{"formula": "magnesium scandium vanadium sulfide (Mg₂Sc₃VS₈)", "sg": "R3̄m", "xc": "HSE06", "computed min. direct gap [eV]": 2.12}
{"formula": "alpha-AgNpO₂(SeO₃)", "xc": "HSE06", "computed min. direct gap [eV]": 3.97}
{"formula": "barium scandium neptunium oxide (Ba₃ScNp₂O₉)", "sg": "Cm", "xc": "HSE06", "computed min. direct gap [eV]": 3.18}
{"formula": "B₂F₄", "sg": "P2₁/c", "xc": "HSE06", "computed min. direct gap [eV]": 6.66, "computed band gap including spin-orbit coupling [eV]": 6.52}
{"formula": "H₅IO₆", "sg": "P2₁/c", "xc": "HSE06", "computed min. direct gap [eV]": 4.75, "computed band gap including spin-orbit coupling [eV]": 4.69, "computed lowest direct energy gap with spin–orbit effects [eV]": 4.76}
{"formula": "La6Ti2O5S8", "sg": "P21/m", "xc": "HSE06", "computed min. direct gap [eV]": 2.46, "computed band gap including spin-orbit coupling [eV]": 2.44}
{"formula": "radium niobium molybdenum oxide (Ra₂NbMoO₆)", "sg": "Fm3̄m", "xc": "HSE06", "computed min. direct gap [eV]": 1.85}
{"formula": "potassium mercury rhodium fluoride (KHg₂RhF₈)", "sg": "P2/m", "xc": "r2SCAN", "computed min. direct gap [eV]": 1.10, "computed band gap including spin-orbit coupling [eV]": 1.03}
{"formula": "LaCrO3", "sg": "Pm-3m", "lab value": "LaCrO3 (orthorhombic, Pnma): optical gap = 3.4 eV (optical measurement)", "xc": "HSE06", "computed min. direct gap [eV]": 4.45}
{"formula": "CdZn₄Te₄S", "sg": "Imm2", "xc": "GW (G₀W₀@r2SCAN)", "computed min. direct gap [eV]": 2.24, "quasiparticle renormalization factor Z at the VBM": 0.78, "Z factor at the conduction band edge": 0.80, "computed band gap including spin-orbit coupling [eV]": 2.05, "computed lowest direct energy gap with spin–orbit effects [eV]": 2.05}
{"formula": "MgGa2Se4", "sg": "P-42m", "lab value": "MgGa2Se4 (defect chalcopyrite-like, tetragonal, I-4): band gap = 2.96 eV (powder, 300 K, UV-Vis-NIR diffuse reflectance)", "xc": "HSE06", "computed min. direct gap [eV]": 2.31, "computed band gap including spin-orbit coupling [eV]": 2.21}
{"formula": "PuOF", "sg": "P4/nmm", "xc": "r2SCAN+U", "computed min. direct gap [eV]": 1.47, "computed band gap including spin-orbit coupling [eV]": 1.38}
{"formula": "Na₄PbSi₂Te₆", "sg": "C2", "xc": "HSE06", "computed min. direct gap [eV]": 2.38, "computed band gap including spin-orbit coupling [eV]": 1.78, "computed lowest direct energy gap with spin–orbit effects [eV]": 2.13}
{"formula": "lead chromium niobium oxide (PbCrNbO₆)", "sg": "P3̄1c", "xc": "r2SCAN+U", "computed min. direct gap [eV]": 1.07, "computed band gap including spin-orbit coupling [eV]": 1.05}
{"formula": "sodium thallium tungsten oxide (NaTlW₂O₈)", "sg": "P2/c", "xc": "HSE06", "computed min. direct gap [eV]": 3.94, "computed band gap including spin-orbit coupling [eV]": 3.91, "computed lowest direct energy gap with spin–orbit effects [eV]": 3.94}
{"formula": "In2AlSb3", "sg": "I-4m2", "xc": "GW (G₀W₀@r2SCAN)", "computed min. direct gap [eV]": 0.97, "quasiparticle renormalization factor Z at the VBM": 0.76, "Z factor at the conduction band edge": 0.77, "computed band gap including spin-orbit coupling [eV]": 0.75, "computed lowest direct energy gap with spin–orbit effects [eV]": 0.75}
{"formula": "strontium magnesium telluride (Sr₂MgTe₃)", "sg": "Pnma", "xc": "HSE06", "computed min. direct gap [eV]": 2.43, "computed band gap including spin-orbit coupling [eV]": 2.20, "computed lowest direct energy gap with spin–orbit effects [eV]": 2.20}
{"formula": "C8H12O3", "sg": "P-1", "xc": "HSE06", "computed min. direct gap [eV]": 6.69, "computed band gap including spin-orbit coupling [eV]": 6.69}
{"formula": "cesium thallium palladium chloride (CsTlPdCl₄)", "sg": "Pmmm", "xc": "HSE06", "computed min. direct gap [eV]": 2.91, "computed band gap including spin-orbit coupling [eV]": 2.77, "computed lowest direct energy gap with spin–orbit effects [eV]": 2.90}
{"formula": "Sr₃Se₂I₂", "sg": "C2/m", "xc": "r2SCAN+rVV10", "computed min. direct gap [eV]": 3.35, "computed band gap including spin-orbit coupling [eV]": 2.99}
{"formula": "C₁₅H₁₇N₃O", "sg": "P1̄", "xc": "HSE06", "computed min. direct gap [eV]": 3.70, "computed band gap including spin-orbit coupling [eV]": 3.58}
{"formula": "lead manganese chloride (PbMnCl₅)", "sg": "C2/c", "xc": "HSE06", "computed min. direct gap [eV]": 2.18, "computed band gap including spin-orbit coupling [eV]": 2.01}
{"formula": "Sb₂O₃", "sg": "C2/m", "lab value": "Sb2O3 (Fd-3m): optical gap = 4.0 eV (roughly, for indirect transitions, at an unstated temperature, by optical measurements); Sb2O3 (orthorhombic, Pccn): optical gap = 3.3 eV", "xc": "HSE06", "computed min. direct gap [eV]": 4.01, "computed band gap including spin-orbit coupling [eV]": 3.86, "computed lowest direct energy gap with spin–orbit effects [eV]": 3.98}
{"formula": "gold vanadium oxide (AuVO₄)", "sg": "Cc", "xc": "HSE06", "computed min. direct gap [eV]": 3.24, "computed band gap including spin-orbit coupling [eV]": 2.89, "computed lowest direct energy gap with spin–orbit effects [eV]": 3.14}